With LDA, we obtain for AgIn2Sn [P4mm] a D(E) averaged from about 0.2 eV below to about 0.2 eV above EF of 0.415 states/eV per atom.
With HSE, we obtain for Mg3Zr2TiPd6 [Immm] a calculated bandgap of 0.00 eV.
Calculations on SrSeO4 [I41/a] (-2.25% biaxial strain in the (001) plane) with HSE yield a calculated minimum direct band gap of 6.033 eV.
Calculations on L21 NbNi2Ga with HSEsol yield a D(E) averaged from about 0.2 eV below to about 0.2 eV above EF of 0.365 states/eV per atom and a mean magnitude of the group velocity on the Fermi surface of 4.930 10⁵ m/s.
Calculations on KSrMg4 [F-43m] with PET-OMAD-S (machine-learned potential) yield a K0 of 21 GPa.
With PET-MAD-S 1.6 (machine-learned potential), we obtain for Sr2SiN2F2 [P-3m1] an atomic volume of 18.5 Å^3/atom.
Calculations on Ca4SnAs [P4/mmm] with optB88-vdW yield a calculated bandgap of 0.00 eV.
With WC, we obtain for Nb2MoAu [Fm-3m] a D(E) averaged from about 0.2 eV below to about 0.2 eV above EF of 0.986 states/eV per atom and a mean magnitude of the group velocity on the Fermi surface of 3.312 10⁵ m/s.
With AM05, we obtain for YSc2AlN4 [R-3m] (+1.6% biaxial strain in the (10-10) plane) (remark: doubtful: the gap is so narrow that the bands may be crossed or inverted) a calculated minimum direct band gap of 1.105 eV.
With r2SCAN+D3(BJ), we obtain for Lu2B2O4SeS [Cm] a ⟨ε∞⟩ of 3.857 and a polarization-averaged long-wavelength refractive index of 1.964.
With HSEsol+SOC, we obtain for Mg2BeS3 [Cc] an atomic volume of 19.2 Å^3/atom.
With RPA@r2SCAN, we obtain for NiCu4Sn [F-43m] (remark: doubtful: it includes the strain energy of another functional's geometry) a ΔHf of 0.06 eV atom⁻¹.
Calculations on Hg4SiGe3 [R3m] with GGA-PBEsol yield a D(E) averaged from about 0.2 eV below to about 0.2 eV above EF of 0.428 states/eV per atom.
With r²SCAN, we obtain for YSeF (yttrium fluoroselenide) [Pnma] (remark: doubtful) an atomic volume of 21.9 Å^3/atom. In the lab, YSeF (Pnma) shows a volume of 21.28 Å³/atom (diffraction).
With r²SCAN, we obtain for CdCuOS [P4/nmm] (+1.5% biaxial strain in the (100) plane) a D(E) averaged from about 0.2 eV below to about 0.2 eV above EF of 0.242 states/eV per atom, an elastic strain energy of 2.027 meV atom⁻¹ and a mean in-plane stress (negative in compression) of 1.522 GPa.
Calculations on Rb2Li2PbO4 [C2/m] with r²SCAN yield a cell length a of 12.33 Å, a cell length b of 3.431 Å, a unit cell dimension c of 6.503 Å, a ρ of 5.827 g cm⁻³, a mean NN distance of 2.199 Å and an angle β between the conventional lattice vectors a and c of 109.2 degrees.
Calculations on LiCa2SbO [P4/mmm] with PBEsol+D3 yield an elastic modulus C33 of 102.4 GPa, an elastic modulus C44 of 57.87 GPa, a Poisson's ratio (Voigt–Reuss–Hill average) of 0.179, a polycrystalline longitudinal elastic wave velocity vl of 5.853 km s⁻¹, a transverse wave speed cT in a polycrystalline solid of 3.661 km s⁻¹ and a Debye temperature (elastic) of 449.6 K.
With GGA-PBEsol, we obtain for CdSb2 [I4_122] ((110) biaxial strain, ε = +1.5%) an atomic volume of 31.2 Å^3/atom.
With GGA-PBEsol, we obtain for MgCdO2 [Pmmn] a lowest Γ-point phonon frequency excluding acoustic modes (imaginary reported as negative) of 92.20 cm^-1, a ⟨ε∞⟩ of 4.813 and a polarization-averaged long-wavelength refractive index of 2.194.
With LDA, we obtain for Ba2SrSc [P4mm] a D(E) averaged from about 0.2 eV below to about 0.2 eV above EF of 1.379 states/eV per atom and a mean magnitude of the group velocity on the Fermi surface of 2.159 10⁵ m/s.
Calculations on SiGe [P-6m2] ((0001) biaxial strain, ε = -0.5%) with MACE-MPA-0 (machine-learned potential) yield an elastic strain energy of 0.630 meV atom⁻¹ and a mean in-plane stress (negative in compression) of -0.932 GPa.
With WC, we obtain for LiHg2BSe4 [I-4] ((001) biaxial strain, ε = -3%) an elastic strain energy of 9.399 meV atom⁻¹ and a mean in-plane stress (negative in compression) of -2.218 GPa.
With GAM, we obtain for GeSi7 [Pmm2] (+2% uniaxial strain along [001]) an atomic volume of 20.5 Å^3/atom.
With GW (G₀W₀@r2SCAN), we obtain for InAl3P2Sb2 [P-4m2] a calculated minimum direct band gap of 1.906 eV.